Calculated properties

Q: What does r²SCAN give for InGa3P4 (I-42m) (on the lattice of InGa3As4)?
A: The theoretical Eg (direct) is 0.995 eV.

Q: What does HSE06@PBE give for magnesium oxide (MgO) (Fm-3m, cubic) (pressurized to 6 GPa)?
A: The theoretical Eg (direct) is 6.851 eV.
When MgO (Fm-3m) at ambient pressure is measured, the band gap is 7.7 eV (direct, optical).

Q: What does PBE0@PBE give for GaBAs₂ (R3m, rhombohedral) (+2.4% biaxial strain parallel to (0001))?
A: The theoretical Eg (direct) is 1.460 eV.

Q: What does HSE03 give for delafossite CuInO2 (R-3m)?
A: The theoretical Eg (direct) is 2.363 eV.

Q: What does r²SCAN give for vacancy-ordered double perovskite Cs₂ZrCl₆?
A: The theoretical Eg (direct) is 4.122 eV.
In experiments on Cs2ZrCl6 (Fm-3m), the optical gap is 4.77 eV (nanostructure, UV-visible absorption onset).

Task: estimate the GGA-PBEsol result for silver rhenium oxide (AgReO₄) (I4₁/a, tetragonal).
Answer: theoretical Eg (direct) 1.869 eV

Task: estimate the GGA-PBE result for scandium indium nitride (ScInN₂) (R3m, rhombohedral).
Answer: theoretical Eg (direct) 1.276 eV

Q: What does HSE give for B1 BaS (+2.4% biaxial strain parallel to (001))?
A: The theoretical Eg (direct) is 3.313 eV.
In the lab, unstrained BaS (NaCl structure, Fm-3m) shows a smallest direct gap of 3.94 eV (2 K, at X).

Q: What does GW (G₀W₀@PBEsol) give for cuprite Cu₂O (+1% [001] uniaxial strain)?
A: The theoretical Eg (direct) is 1.253 eV.
In the lab, unstrained Cu2O (cuprite, Pn-3m) shows a band gap of 2.17 eV (single crystal, 1.2 K, optical absorption).

Task: estimate the GGA-PBEsol result for YPO₄ (I4₁/amd, tetragonal) (constrained to the YVO₄ lattice).
Answer: theoretical Eg (direct) 5.248 eV
When unstrained YPO4 (I41/amd) is measured, the optical gap is 8.55 eV (powder, 7 K, exciton peak in VUV luminescence excitation spectrum).

Q: What does r²SCAN+D4 give for rock-salt BaSe (Fm-3m) (-1% biaxial strain in the (001) plane)?
A: The theoretical Eg (direct) is 2.526 eV.
As measured, unstrained BaSe (NaCl structure, Fm-3m) has a smallest direct gap of 3.66 eV (2 K, at X).

Task: estimate the HSE result for half-Heusler LiAlSi.
Answer: theoretical Eg (direct) 2.342 eV

Q: What does PW91 give for potassium yttrium sulfide (KYS₂) (R-3m, rhombohedral) (-0.75% biaxial strain parallel to (0001))?
A: The theoretical Eg (direct) is 2.971 eV.

Q: What does r²SCAN give for scandium aluminum nitride (ScAlN₂) (P3m1, trigonal) (+2.4% biaxial strain parallel to (0001), zero out-of-plane strain)?
A: The theoretical Eg (direct) is 3.587 eV.

Q: What does LDA give for B1 RbH?
A: The theoretical Eg (direct) is 2.423 eV.
Experiment gives it a band gap of 4.91 eV (powder, optical transmission).

Q: What does HSE give for B₂AsN (P-4m2, tetragonal)?
A: The theoretical Eg (direct) is 0.626 eV.